Calculated properties

[DFT-PBEsol] tetragonal NbRu5CuAl5 (space group No. 119) (remark: without LO-TO splitting): top zone-centre optical mode = 358 1/cm
[rVV10] thiourea (CH4N2S) (space group No. 62), under an applied pressure of 6 GPa: atomic volume = 8.4 Å3/atom [measured: CH4N2S (Pnma) at ambient pressure: volume = 11.27 Å³/atom (diffraction)]
[r2SCAN+rVV10] orthorhombic CrPt5 (space group No. 65) (remark: doubtful: it includes the strain energy of another functional's geometry): formation energy per atom = -0.23 eV atom⁻¹
[DFT-HSE06] hexagonal KPbGeO3F (space group No. 187): atomic volume = 19.8 Å3/atom
[DFT-r2SCAN] tetragonal Hf5TaAg2 (space group No. 115), uniaxial strain ∥ [001]: -2.4%: electronic density of states near the Fermi level (within about 0.2 eV) = 0.896 states/eV per atom, strain energy = 8.732 meV/atom, uniaxial tensile stress (negative in compression) = -5.964 GPa
[PET-OMat-S (machine-learned potential)] Cu2PbTe3 (space group Imm2), at 2 GPa: polycrystalline shear modulus in the Voigt-Reuss-Hill approximation = 10.31 GPa, E_VRH = 29.05 GPa, ν (Hill average) = 0.409, v_L (polycrystal) = 3.128 km s⁻¹, v_t (polycrystal) = 1.230 km s⁻¹, Θ_D (elastic) = 134.9 K
[PET-OMAD-S (machine-learned potential)] rhombohedral ZnInSbTe (space group No. 160): atomic volume = 31.5 Å3/atom
[DFT-PBEsol] trigonal CaScZn2Ge2 (space group No. 164): atomic volume = 19.0 Å3/atom
[DFT-HSE06] trigonal ordered Zn0.5Hg0.5S0.5Se0.5 (space group No. 156), under biaxial strain of -3% in the (10-10) plane: calculated direct band gap = 1.227 eV, hole eff. mass (directional harmonic avg.) = 0.286 m0, strain energy = 14.08 meV/atom, average in-plane stress (tensile positive) = -2.979 GPa
[DFT-PBEsol] cubic MgZr3N (space group No. 221): electronic density of states near the Fermi level (within about 0.2 eV) = 0.479 states/eV per atom, polycrystalline shear modulus in the Voigt-Reuss-Hill approximation = 73.72 GPa, E_VRH = 187.3 GPa, elastic stiffness constant C11 = 240.1 GPa, elastic stiffness constant C12 = 83.97 GPa, elastic stiffness constant C44 = 70.95 GPa
[PET-OMat-S (machine-learned potential)] Ta3W2Nb3 (space group Imm2) (remark: without LO-TO splitting): top zone-centre optical mode = 217 1/cm
[MACE-MPA-0 (machine-learned potential)] rhombohedral Ga7P3As4 (space group No. 160): minimum optical phonon frequency ω_min at the Γ point (imaginary modes negative) = 36.38 1/cm
[DFT (LDA)] tetragonal FePd6Sb (space group No. 123), under biaxial strain of -1.5% in the (001) plane: atomic volume = 14.4 Å3/atom
[PET-MAD-S 1.6 (machine-learned potential)] CaAg2GeS4 (space group I-42m) (remark: without LO-TO splitting): top zone-centre optical mode = 378 1/cm
[vdW-DF-cx] cubic Mn6FeGaO2 (space group No. 225): net magnetic moment μ = 1.87 μB per atom
[DFT-r2SCAN] rhombohedral Ca3MgC4N8 (space group No. 166): elastic stiffness constant C13 = 56.90 GPa, elastic stiffness constant C33 = 243.4 GPa, elastic stiffness constant C44 = 6.34 GPa, ν (Hill average) = 0.376
[DFT-r2SCAN] α-CsPbBr3, uniaxial strain ∥ [110]: +0.5%: effective mass of electrons = 0.23 m0
[DFT-r2SCAN] trigonal ordered In0.5Ga0.5P0.25Sb0.75 (space group No. 156): formation energy per atom = -0.16 eV atom⁻¹
[DFT-r2SCAN] Mn4C3O (space group R-3m): electronic density of states near the Fermi level (within about 0.2 eV) = 0.359 states/eV per atom, spin polarization P close to the Fermi level = 3.10 %, max. atomic spin moment m_s = 3.204 μB
[N12-SX] monoclinic ordered KAlS1.5Te0.5 (space group No. 5), same cell size and shape as Ag2Al2S3Te: calculated direct band gap = 4.163 eV, hole eff. mass (directional harmonic avg.) = 0.849 m0
[DFT-r2SCAN] orthorhombic Ta3W2Mo3 (space group No. 47): atomic volume = 16.5 Å3/atom
[rSCAN] tetragonal SrAg6As2 (space group No. 123), under an applied pressure of 3 GPa: calculated E_gap = 0.00 eV
[DFT (LDA)] orthorhombic Hf5Co (space group No. 65): electronic density of states near the Fermi level (within about 0.2 eV) = 1.159 states/eV per atom
[PET-OMat-S (machine-learned potential)] hexagonal Mn3Sn (space group No. 194), under +2.4% shear between [0001] and [1-100]: strain energy = 1.850 meV/atom, shear stress component = 1.881 GPa